DFT results

VGeH (P-6m2) by DFT (PBE) -> atomic volume 10.7 Å³/atom
orthorhombic silicon disulfide by DFT (LDA) -> atomic volume 22.5 Å³/atom; vs experiment: volume = 24.96 Å³/atom (diffraction)
anticotunnite rubidium sulfide by DFT (PBEsol) -> cell parameter a 8.218 Å, b lattice parameter 5.049 Å, c 9.868 Å
HfTa2C3 (10-10) (P-3m1), film 11.0 angstroms in thickness by DFT (PBEsol) -> near-Fermi-level density of states (DOS, window half-width ≈ 0.2 eV) 0.286 states/eV per atom